Simulation summary

HSE06+D3(BJ) predicts that Hf2SnS3Se3 [P3m1] (biaxial ε∥ = -1.5%, (0001) plane) has a calculated smallest direct gap of 1.928 eV, an energy relative to the unstrained cell of 5.668 meV/atom and a mean in-plane stress, positive in tension of -2.692 GPa. GW (G₀W₀@r²SCAN) predicts that BaTiF6 [R-3m] has a calculated smallest direct gap of 8.672 eV. HSEsol predicts that AuGaS2 [I-42d] has a calculated smallest direct gap of 1.012 eV and a hole mass (harmonic mean over directions) of 0.332 m_e. hybrid DFT (HSE06) gives ordered Ba0.8Ca0.2S [R-3m] a calculated smallest direct gap of 3.333 eV. PBE0 predicts that anticotunnite Li2O (biaxially strained by +2.4% in the (001) plane, cell otherwise fixed) has a calculated smallest direct gap of 7.816 eV. WC gives BiRhF6 [R-3] a calculated smallest direct gap of 1.603 eV. DFT-LDA predicts that ordered Mg0.25Cd0.75S [P3m1] (+3% strain along [0001], no Poisson relaxation) has a calculated smallest direct gap of 1.245 eV. hybrid DFT (HSE06) predicts that CaTe [P63/mmc] has a calculated smallest direct gap of 2.876 eV. DFT (r2SCAN) predicts that Ga3AlP2Sb2 [Cmm2] (+4.5% uniaxial strain parallel to [001]) has a calculated smallest direct gap of 0.507 eV. hybrid DFT (HSE06) predicts that Hg2Mg2Se3Te [P-4m2] (-1.6% biaxial strain in the (100) plane) has a calculated smallest direct gap of 0.946 eV, an energy relative to the unstrained cell of 3.408 meV/atom and a mean in-plane stress, positive in tension of -1.162 GPa. r²SCAN+D3(BJ) predicts that Li2SiS3 [Cmc21] (at p = 8 GPa) has a calculated smallest direct gap of 3.740 eV. r²SCAN+SOC gives CuYSe2 [P3m1] a calculated smallest direct gap of 0.637 eV. GW (G₀W₀@PBEsol) predicts that ordered PbS0.5Se0.5 [P-4m2] has a calculated smallest direct gap of 1.118 eV. In experiments on PbS0.5Se0.5 (alloy, Fm-3m), the band gap is 0.33 eV (300 K). hybrid DFT (HSE06) predicts that Sr2ScNbO6 [R-3] (lattice parameters set to Sr2ScBiO6 values) has a calculated smallest direct gap of 4.546 eV. hybrid DFT (HSE06) gives InGa3P2As2 [R3m] a calculated smallest direct gap of 1.003 eV. TPSSh gives Ga2Al2N3P [Cmm2] (+1.5% biaxial strain in the (001) plane, other dimensions held) a calculated smallest direct gap of 0.738 eV. TASK predicts that SrMgAsBr [P4/nmm] has a calculated smallest direct gap of 3.185 eV. HISS+SOC gives BaW2S6 [C2/m] a calculated smallest direct gap of 1.895 eV, a hole mass (harmonic mean over directions) of 0.717 m_e, a shear modulus (Hill average) of 19.35 GPa, a Young's modulus (Hill average) of 51.79 GPa, a Poisson's ratio (Hill average) of 0.338 and a longitudinal speed of sound in a polycrystal of 3.914 km/s. SCAN0 predicts that ordered In0.5Ga0.5N [P-4m2] (biaxial ε∥ = +2%, (100) plane) has a calculated smallest direct gap of 1.952 eV. In experiments on In0.5Ga0.5N (alloy, wurtzite, P63mc), the band gap is 1.75 eV (film, 295 K, optical absorption). B3PW91 gives Al3NP2 [P3m1] (at p = 5 GPa) a calculated smallest direct gap of 1.448 eV. hybrid DFT (HSE06) predicts that Bi4As2TeSe3 [Cm] has a calculated smallest direct gap of 0.474 eV. HSEsol predicts that In5SnSb3Te [P1] (-2.4% uniaxial strain parallel to [010]) (remark: doubtful: the gap is so narrow that the bands may be crossed or inverted) has a calculated smallest direct gap of 0.158 eV. DFT-LDA predicts that cubic Cu3N (-1.5% uniaxial strain parallel to [111]) (remark: doubtful: the gap is so narrow that the bands may be crossed or inverted) has a calculated smallest direct gap of 0.642 eV. Measurements on Cu3N (Pm-3m) find a smallest direct gap of 1.77 eV (direct Tauc gap, N-rich film sputtered in N2+Ar at 3.5 Pa, surface oxidised, transmission). RS-DDH gives RbCsTl2BrCl3 [Pm] a calculated smallest direct gap of 5.495 eV. DFT (r2SCAN) gives ordered Sn0.25Si0.25Ge0.5 [P-4m2] (at p = 0.5 GPa) a calculated smallest direct gap of 0.393 eV. DFT (r2SCAN) gives Mg2ZnCdTe4 [Pm] (biaxial ε∥ = +1.2%, (001) plane) a calculated smallest direct gap of 1.949 eV. hybrid DFT (HSE06) predicts that Al3InAs4 [P-43m] (at 3 GPa) has a calculated smallest direct gap of 2.175 eV. r²SCAN0 gives Cd2Ge2P3Sb [C2] a calculated smallest direct gap of 1.826 eV. DFT-LDA gives zinc-blende AlP [F-43m] (biaxial ε∥ = -0.5%, (110) plane) a calculated smallest direct gap of 3.248 eV. Experimentally, unstrained AlP (zincblende, F-43m) has a smallest direct gap of 3.62 eV (300 K, excitonic gap, photoluminescence). DFT-LDA predicts that TlNbOBr4 [C2] has a calculated smallest direct gap of 1.308 eV. DFT (r2SCAN) predicts that LiScRhAs [F-43m] has a calculated smallest direct gap of 0.807 eV. hybrid DFT (HSE06) predicts that AlBN2 [R3m] (at p = 3 GPa) has a calculated smallest direct gap of 5.471 eV.